crystal, symmetry, case, expt., method, remark, result
Sr2MnSi2O7, P-421m, -, "volume = 14.21 Å³/atom (293 K, diffraction)", r2SCAN+U, -, cell volume per atom 14 A^3/atom
Sr6TeSe3S2, C2/m, temperature: 300 K, -, r2SCAN+rVV10, -, lattice thermal conductivity along the a axis within a single 100 nm grain 2.7 W m-1 K-1; κL ∥ b (within one 100 nm grain) 3.6 W m-1 K-1; intragrain lattice thermal conductivity along c for a grain size of 100 nm 3.2 W m-1 K-1
GaTeCl, Pnnm, -, -, r2SCAN+rVV10, -, "RMS atomic displacement (Cl, a axis, 298 K) 0.132 Å; root mean square displacement (RMSD) of Cl along the crystallographic b axis at 298 K 0.146 Å; u_rms,∥c(Cl, 298 K) 0.189 Å"
apatite-type Ba5Os3O15Cl, -, -, -, r2SCAN and HSE06, -, piezoelectric stress coefficient e33 maximized over crystal orientation 0.23 C/m2; maximum longitudinal piezoelectric coefficient d33* 4.2 pC/N; largest shear piezoelectric strain coefficient 9.0 pC/N; magnitude of the piezoelectric charge constant under hydrostatic pressure 0.9 pC/N; largest longitudinal piezoelectric voltage constant 45.7 mV m/N; (k_t²)_max 0.7 %
Ba2SiS4, Pnma, temperature: 300 K, -, r2SCAN+rVV10, -, a-axis lattice thermal conductivity 0.55 W m-1 K-1; lattice contribution to the b-axis thermal conductivity 0.60 W m-1 K-1; lattice thermal conductivity κl in the c direction 0.44 W m-1 K-1
Li4TaNb3O12, R3, "1s core orbital of lithium, reference: lithium, in space group 229", -, r2SCAN, -, core-level-to-VBM binding energy difference 52.42 eV; binding energy shift ΔEB -2.28 eV; initial-state contribution to the core-level shift -4.53 eV; final-state part of the XPS binding energy shift 2.25 eV
SrTi(PO4)2, C2/c, -, -, r2SCAN, -, frequency of the strongest IR mode 927 cm-1; IR intensity of the most intense mode 2985 km/mol; IR intensity summed over all modes 14153 km/mol; maximum polar-mode LO frequency ωLO 1194 cm-1
HgZnTe2, P-4m2, -, -, r2SCAN+rVV10, -, ΔE_hull 11 meV/atom; crystal binding energy relative to isolated atoms 2.19 eV per atom; mass per unit volume 6.93 g/cm^3; E_form (SOC) -0.342 eV per atom
Y3InO6, Cmc2_1, -, -, r2SCAN, -, average phonon frequency of the Y atoms 192 cm-1; average phonon frequency of the In atoms 166 cm-1; average phonon frequency of the O atoms 405 cm-1
DyCuW2O8, P-1, electrons, -, r2SCAN with spin–orbit coupling, "The undoped crystal's own electrons and holes change the coefficient by 10 μV/K or more up to 10¹⁸ per cm³ at 900 K, and the second set's often at heavier doping and lower temperature too. Those values hang on the gap, and on giving electrons and holes the same relaxation time. r2SCAN usually makes a gap too narrow. In the DFT code and without spin-orbit coupling, HSE06 gives these bands a gap of 2.37 eV", "S (900 K, doping 1e+18 cm⁻³) -709 uV/K; S (900 K, doping 1e+19 cm⁻³) -551 uV/K; S (900 K, doping 1e+20 cm⁻³) -353 uV/K; S (900 K, doping 1e+21 cm⁻³) -161 uV/K"
ZnBe3O4, I-42m, -, -, r2SCAN, -, vib. free energy (50 K) 99 meV/atom; vib. free energy (100 K) 98 meV/atom; vib. free energy (200 K) 95 meV/atom; vib. free energy (298 K) 87 meV/atom; vib. free energy (600 K) 33 meV/atom; vib. free energy (1000 K) -90 meV/atom
SrRhF6, P-1, -, -, r2SCAN, -, relative change in cell parameter a (%) for a relative volume change of 1% 0.29; axial strain εb (%) at a volume strain of 1% 0.40; percent expansion of the c axis for 1% volume expansion 0.35